Simulation summary

1. Na2TaNbO6 (R-3): HSE03 calculated band gap 3.44 eV
2. Be4TiV (F-43m), +1.6% biaxial strain in the (110) plane: DFT (PBEsol) volume 10.5 Å³ per atom
3. elemental iodine, 2D sheet: MS2 WF 5.24 eV
4. Ba2NbSnO6 (P4/mmm, #123), biaxially strained by +0.8% in the (110) plane: DFT (PBE) volume 15.0 Å³ per atom
5. SnTiO2S2 (Cmmm, #65): MACE-MPA-0 (machine-learned potential) volume 16.0 Å³ per atom
6. ordered W0.25Mo0.75S2 (Imm2, #44), biaxially strained by -0.8% in the (010) plane: vdW-DF-cx hole conductivity effective mass (directional harmonic mean) 0.711 m0
7. HfVTi2O8 (Cmmm, #65), +1.6% strain applied along the [100] axis: vdW-DF-C09 maximum local spin moment 0.827 μB
8. Sr3Pb3Nb4S16 (C2/m): DFT (PBEsol) volume 26.5 Å³ per atom
9. ordered PbS0.5Se0.5 (P4/nmm, #129): r²SCAN+rVV10 volume 27.6 Å³ per atom
10. tetragonal silver gallium disulfide, at 4 GPa: DFT (PBEsol) volume 19.9 Å³ per atom; vs expt.: AgGaS2 (I-42d) at ambient pressure: volume 21.15 Å³/atom (diffraction)
11. Rh3Pb2S2 (R-3m): DFT (PBEsol) lattice parameter along the a axis 5.713 angstrom, c 13.79 angstrom, crystallographic density Dx 10.06 g/cm^3, ⟨dNN⟩ 2.464 angstrom, smallest first-neighbour distance of rhodium 2.312 angstrom, longest Rh–neighbour distance in the first coordination sphere 2.312 angstrom; vs expt.: a = 5.702 Å (rhombohedral), density 9.74 g/cm³ (rhodplumsite)
12. γ-CuI (F-43m), -0.75% biaxial strain in the (111) plane: PBEsol+D3 calculated lowest direct bandgap 1.646 eV; vs expt.: unstrained CuI (F-43m): band gap 3.0 eV
13. ordered In0.4Ga0.2Al0.4Sb (Cm, #8), biaxially strained by -3% in the (001) plane: DFT (PBEsol) hole conductivity effective mass (directional harmonic mean) 0.097 m0, elastic strain energy 16.41 meV/atom, average in-plane stress (tensile positive) -2.743 GPa
14. ordered ScGa0.5Al0.5O3 (Cm, #8), uniaxial ε_[010] = -3%, ε⊥ = 0: r²SCAN+D3(BJ)-ATM elastic strain energy 11.05 meV/atom, uniaxial stress (+ tensile, − compressive) -11.16 GPa
15. ordered Ga1.5Al0.5O3 (R3, #146), biaxially strained by +3% in the (0001) plane: DFT (PBE) conduction-band effective mass 0.23 m0
16. BaSrZrTiO6 (Pmm2), -0.8% uniaxial strain along [001]: DFT (PBEsol) (remark: doubtful: the result may have an error that comes from the set-up or the analysis) conduction-band effective mass 0.59 m0
17. triiron tetraselenide (C2/m, #12): DFT (PBEsol) volume 15.4 Å³ per atom; vs expt.: volume 17.70 Å³/atom (diffraction)
18. trigonal trimagnesium diantimonide: BLYP+D3(BJ) modulus of rigidity (Hill average) 23.54 GPa, Hill Young's modulus EH 60.88 GPa, second-order elastic constant C11 85.42 GPa, second-order elastic constant C12 43.53 GPa, second-order elastic constant C13 23.18 GPa; vs expt.: shear modulus 15.7 GPa (resonant ultrasound spectroscopy), Young's modulus 41 GPa (approximate value)
19. germanium (P63/mmc, #194): PET-OMat-S (machine-learned potential) volume 19.4 Å³ per atom; vs expt.: Ge (Fd-3m): volume 22.63 Å³/atom (298 K, diffraction)
20. ordered Ba0.5Ca0.5TiO3 (I-42m, #121), biaxially strained by +3.6% in the (100) plane: rigid-ion Morse (force field) (remark: doubtful) volume 12.8 Å³ per atom
21. hafnium(IV) telluride (P-3m1, #164), biaxially strained by +1% in the (0001) plane: PBE+rVV10L volume 30.4 Å³ per atom
22. ordered Sn0.25Ge0.25Si0.5O2 (Cmmm, #65), biaxially strained by -0.8% in the (001) plane: DFT (PBE) conduction-band effective mass 0.29 m0
23. Y2Sc3AlN6 (C2/m), at 10 GPa: r2SCAN meta-GGA volume 11.5 Å³ per atom
24. GaAlO3 (R3c), -1.5% biaxial strain in the (10-10) plane: PBE0@PBE calculated lowest direct bandgap 6.658 eV; vs expt.: GaAlO3 (alloy, R-3c): band gap 6.45 eV (film, XPS energy-loss onset)